Calculated properties

formula  space group  lab value  functional  remark  result
triclinic C₈H₆Cl₂O₂  P-1, #2  -  r2SCAN+rVV10  -  C44 10.8 GPa; C55 6.7 GPa; C66 4.2 GPa; C14 -0.3 GPa; C15 0.8 GPa; C16 0.7 GPa
cubic Sn₃RuNd  Pm-3n, #223  -  r²SCAN  metallic, and in good metals electrons carry most of the heat  B/G ratio 2.46; longitudinal speed of sound 4.18 km s⁻¹; transverse acoustic velocity 2.14 km s⁻¹; Debye sound velocity v_D 2.40 km s⁻¹; Θ_D 251 K; minimum lattice thermal conductivity κ_min 0.58 W/(m K)
Zr5SiSb2  I4/mcm  -  r²SCAN  -  CIELAB lightness L* 73; a* coordinate in CIELAB color space 4; CIELAB b* 2; CIELAB chroma 5
cubic GaCr₃  Fm-3m, #225  GaCr3 (Pm-3n): volume = 12.58 Å³/atom (diffraction)  r²SCAN  -  average volume per atom 14 Å^3/atom
monoclinic Pd₂IrRuLa₈  P2/m, #10  -  r²SCAN  -  plasma frequency 2.40 eV; RMS Fermi velocity 2.94 ×10⁵ m/s; product of resistivity and mean free path 26.8 ×10⁻¹⁶ Ω m²; minimum unscreened plasma frequency 2.10 eV; largest principal plasma frequency 2.87 eV; ρλ along the most favorable axis 18.8 ×10⁻¹⁶ Ω m²
orthorhombic FeLi₅O₄  Pbca, #61  -  r2SCAN+U  -  hole eff. mass (b direction) 3.8 m₀; effective mass of holes in the a direction 6.0 m₀
monoclinic C₇H₁₁NO₃S  Cc, #9  -  r2SCAN+rVV10  -  number of electrons in occupied 2p states per N atom 3.5; VBM-referenced center of mass of the occupied N 2p partial DOS -3.85 eV; number of electrons in occupied 3p states per S atom 1.6; VBM-referenced center of mass of the occupied S 3p partial DOS -6.67 eV
hexagonal ZnCo₃YB  P6/mmm, #191  -  r²SCAN  -  average QTAIM atomic volume of Y 14.3 Å3; average QTAIM atomic volume of Co 13.2 Å3; average QTAIM atomic volume of Zn 14.1 Å3; average QTAIM atomic volume of B 8.2 Å3
hexagonal FeAsO₄  P6₄22, #181  FeAsO4 (monoclinic, P21/c): density = 4.32 g/cm³ (single crystal, specific gravity)  r2SCAN+U  -  density 3.01 g/cm^3
rhombohedral Mn₆Mg₄TlO₁₅  R32, #155  -  HSE  -  largest absolute integrated magnetization in any Mn atomic sphere 3.29 μ_B
monoclinic Pt₆Ba₂GeSi  C2/m, #12  -  r²SCAN  -  number of electrons in occupied 5p states per Ba atom 6.0; E_F-referenced center of mass of the occupied Ba 5p partial DOS -13.24 eV; number of electrons in occupied 5d states per Pt atom 9.2; E_F-referenced center of mass of the occupied Pt 5d partial DOS -3.17 eV; number of electrons in occupied 4s states per Ge atom 1.4; E_F-referenced center of mass of the occupied Ge 4s partial DOS -9.60 eV
AgMnIn4S8  R3m  -  HSE  -  calculated spin-resolved band gap (one channel) 1.49 eV
SeO2  P212121  -  r2SCAN+rVV10 shifted to the HSE06 gap  -  direct-transition absorption onset at α = 1 × 10⁴ cm⁻¹ 4.81 eV; calculated absorption edge offset above E_g 0.01 eV; direct-transition absorption onset at α = 10 × 10⁴ cm⁻¹ 4.86 eV; α_dir(589 nm) 0.00 per μm; limiting efficiency of a 0.5-micrometre-thick solar cell based on the direct absorption spectrum 0.0 %
monoclinic PtMnSb₆  C2/m, #12  -  r2SCAN+rVV10  -  density of states at the Fermi level with spin-orbit coupling 0.38 per eV per atom
BaMg2Au2Sn2  R-3m  -  r²SCAN  -  density of states at the Fermi level with spin-orbit coupling 0.25 per eV per atom
TiCoAl  P-62m  -  r²SCAN  metallic, and in good metals electrons carry most of the heat  B/G ratio 2.18; longitudinal speed of sound 6.65 km s⁻¹; transverse acoustic velocity 3.54 km s⁻¹; Debye sound velocity v_D 3.96 km s⁻¹; Θ_D 493 K; minimum lattice thermal conductivity κ_min 1.3 W/(m K)
orthorhombic MnSrBaSe₃  Pnma, #62  -  r2SCAN+rVV10  -  m*_DOS (electrons) 0.69 m₀; effective density of states for electrons at T = 300 K 1.4e+19 per cm³; energy of the next same-spin conduction band above the lowest conduction band 0.05 eV; effective mass (holes) 2.6 m₀; hole DOS effective mass 2.4 m₀; valence band effective density of states N_v at 300 K 9.4e+19 per cm³
Fe6Sn23  Fm-3m  -  r²SCAN  -  formation energy 0.2 eV per atom
orthorhombic Fe₂NbB₄  Immm, #71  -  r²SCAN  -  volume-normalized absorption cross section of a small nanosphere in water (400–700 nm) 13 μm²/μm³; volume-normalized absorption cross section of a small nanosphere in water (700–1350 nm) 4.9 μm²/μm³
monoclinic Ir₂Co₅  C2/m, #12  -  r²SCAN  -  g(E_F) 0.76 per eV per atom
monoclinic ThPd₂Cs₂Te₄  C2/m, #12  -  r2SCAN+rVV10  -  maximum ρλ over the transport axes 697 ×10⁻¹⁶ Ω m²
tetragonal AuMg₃Y₄  P4/mmm, #123  -  r²SCAN  metallic, and in good metals electrons carry most of the heat  B/G ratio 1.88; longitudinal speed of sound 4.24 km s⁻¹; transverse acoustic velocity 2.37 km s⁻¹; Debye sound velocity v_D 2.64 km s⁻¹; Θ_D 264 K; minimum lattice thermal conductivity κ_min 0.56 W/(m K)
orthorhombic AlAg₂Y₂  Immm, #71  -  r²SCAN  -  width of the photon-energy range with hyperbolic dispersion 0.00 eV; mean imaginary dielectric constant ε₂ due to interband transitions at wavelengths of 800 to 2500 nm 40
tetragonal BiSn₃Pt₄La₂  P-4m2, #115  -  r²SCAN  -  maximum ρλ over the transport axes 24.1 ×10⁻¹⁶ Ω m²
tetragonal KCs₂IF₈  I-4m2, #119  -  r²SCAN  -  average volume per atom 20 Å^3/atom
NaBiZn2F8  Cmmm  -  r2SCAN with spin–orbit coupling  -  r2SCAN band gap with spin-orbit coupling 4.07 eV
rhombohedral La₈As₃Te₄Se  R-3m, #166  -  r2SCAN+rVV10  -  La 5d partial density of states at the Fermi level per eV per La atom 0.62; La 4f partial density of states at the Fermi level per eV per La atom 0.10; As 4s partial density of states at the Fermi level per eV per As atom 0.002; As 4p partial density of states at the Fermi level per eV per As atom 0.055; Te 5s partial density of states at the Fermi level per eV per Te atom 0.002; Te 5p partial density of states at the Fermi level per eV per Te atom 0.066
MgIr4Ge6  I-42m  -  r²SCAN  -  average QTAIM atomic volume of Mg 6.6 Å3; average QTAIM atomic volume of Ir 21.6 Å3; average QTAIM atomic volume of Ge 16.3 Å3
cubic InEuF₆  Fm-3m, #225  -  r²SCAN  -  first-neighbor distance r(In–F) 2.07 Å; first-neighbor distance r(Eu–F) 2.23 Å
trigonal Bi₂PtRh  P-3m1, #164  -  r²SCAN  -  imaginary dielectric function ε_2 (interband only) at 0.5 eV 46; imaginary dielectric function ε_2 (interband only) at 0.75 eV 54; imaginary dielectric function ε_2 (interband only) at 1 eV 51; imaginary dielectric function ε_2 (interband only) at 1.25 eV 41; imaginary dielectric function ε_2 (interband only) at 1.5 eV 27; imaginary dielectric function ε_2 (interband only) at 2 eV 17
tetragonal AlGa₂Pd₅Ca₂  P4/mbm, #127  -  r²SCAN  -  plasma frequency 3.94 eV; RMS Fermi velocity 5.64 ×10⁵ m/s; product of resistivity and mean free path 19.3 ×10⁻¹⁶ Ω m²; minimum unscreened plasma frequency 3.65 eV; largest principal plasma frequency 4.47 eV; ρλ along the most favorable axis 15.9 ×10⁻¹⁶ Ω m²
orthorhombic In₂Pt₅Rh  Pbam, #55  -  r²SCAN  -  first-neighbor distance r(Rh–In) 2.80 Å; shortest Pt–Pt distance 2.81 Å